At the r2SCAN+D3(BJ)-ATM level, C14H20CuF12N2O2 (No. 13) (1.5 GPa) shows a calculated energy band gap of 1.65 eV.

According to PBEsol, Ir3Si2 (P-3m1) (+2% biaxial strain in the (0001) plane) has a calculated energy band gap of 0.00 eV.

At the HSE06 level, Ca4MgCdP2As2 (No. 8) shows a calculated energy band gap of 2.03 eV.

According to HSE06, LiCuBi2Se4 (No. 10) has a calculated energy band gap of 0.77 eV.

According to HSE06+D3(BJ), Hf2PtS6 (No. 148) has a calculated energy band gap of 2.10 eV.

According to HSEsol, Cs2HgSe2 (No. 12) (-1.2% (001) biaxial strain) has a calculated energy band gap of 2.40 eV. In experiments on Cs2HgSe2 (Pbam), the optical gap is 3.0 eV (at an unstated temperature, by diffuse reflectance, on a powder).

According to HSE06, BaCo2Ge (No. 194) has a calculated energy band gap of 0.00 eV.

According to TPSS, Fe2P2O7 (C2/m) (+0.5% uniaxial strain along [010]) (remark: doubtful: this method may have relaxed the cell to another structure than the given one) has a calculated energy band gap of 0.50 eV.

According to PBE0, As2S3 (No. 2) (+2% biaxial strain in (001), no Poisson relaxation) has a calculated energy band gap of 3.58 eV. Experimentally, unstrained As2S3 (phase not stated) has a band gap of 2.5 eV (single crystal, indirect, optical absorption).

According to HSE06, Hf2Nb7C6 (No. 1) has a calculated energy band gap of 0.00 eV.

At the OFR2 level, TiSiP (No. 129) (+1.5% uniaxial deformation along [110]) shows a calculated energy band gap of 0.00 eV.

At the HSE06+D3 level, YCl3 (No. 59) shows a calculated energy band gap of 4.97 eV.

At the HSE06 level, W5Cu (No. 123) shows a calculated energy band gap of 0.00 eV.

At the HSE12s level, Mg2GdCu (No. 139) shows a calculated energy band gap of 0.00 eV.

At the optB88-vdW level, Cd2Mg6S5Te3 (No. 156) shows a calculated energy band gap of 0.65 eV.

According to optB88-vdW, NbRu5Ge4 (No. 123) has a calculated energy band gap of 0.00 eV.

At the GW (G₀W₀@r2SCAN) level, Sc2O3 (Pbca) (+1.2% biaxial strain in the (100) plane) shows a calculated energy band gap of 6.24 eV. In experiments on unstrained Sc2O3 (Ia-3), the band gap is 5.7 eV.

At the r2SCAN level, CrCu3 (No. 59) (-2% (001) biaxial strain) shows a calculated energy band gap of 0.00 eV.

At the HSE06 level, Ti3Pt (No. 63) (remark: doubtful: it relaxed to a cell whose proportions differ from the given one's by over 8%) shows a calculated energy band gap of 0.00 eV. As measured, Ti3Pt (A15) has a band gap of 0 eV (a metal, no gap).

At the MS-PBEl level, Co3Sb (No. 221) shows a calculated energy band gap of 0.00 eV.

According to SOGGA11, TiRuPtAl (No. 119) has a calculated energy band gap of 0.00 eV.

At the rSCAN level, rock-salt GaTe (Fm-3m) (+1.5% uniaxial strain along [001], other dimensions held) shows a calculated energy band gap of 0.00 eV. When unstrained GaTe (C2/m) is measured, the band gap is 1.67 eV (optical absorption and photoluminescence).

At the HISS level, CIN (Pmmn) shows a calculated energy band gap of 5.44 eV.

At the B1WC level, Ag4SiGeS6 (No. 1) (+2% uniaxial deformation along [100]) shows a calculated energy band gap of 1.83 eV.

According to HSE06, CrP2 (No. 187) has a calculated energy band gap of 0.50 eV.

According to AM05, Ti4BC (No. 74) (16 GPa) has a calculated energy band gap of 0.00 eV.

At the vdW-DF-cx level, Pt4CuAl3 (Pmmm) (at 1.5 GPa) shows a calculated energy band gap of 0.00 eV.

At the GW (G₀W₀@PBE) level, BaTiSe3 (No. 156) shows a calculated energy band gap of 1.18 eV. As measured, BaTiSe3 (P31c) has a band gap of 0.2 eV (lowest absorption edge in polarised infrared transmission).

According to r2SCAN, RuIrCo (No. 25) has a calculated energy band gap of 0.00 eV.

According to B3PW91, SnO (Pmn21) (+6.75% shear strain between [100] and [001]) has a calculated energy band gap of 2.52 eV. As measured, unstrained SnO (P4/nmm) has a band gap of 0.7 eV.

According to B3PW91, Hf2Zr2Se7Te (No. 6) (+1.5% axial strain along [100] at fixed cross-section) has a calculated energy band gap of 0.91 eV.

According to LDA, chalcopyrite CdGeP2 (+4.5% biaxial strain in (001), no Poisson relaxation) (remark: doubtful: the gap is so narrow that the bands may be crossed or inverted) has a calculated energy band gap of 0.08 eV. In experiments on unstrained CdGeP2 (chalcopyrite, I-42d), the band gap is 1.72 eV (298 K, direct).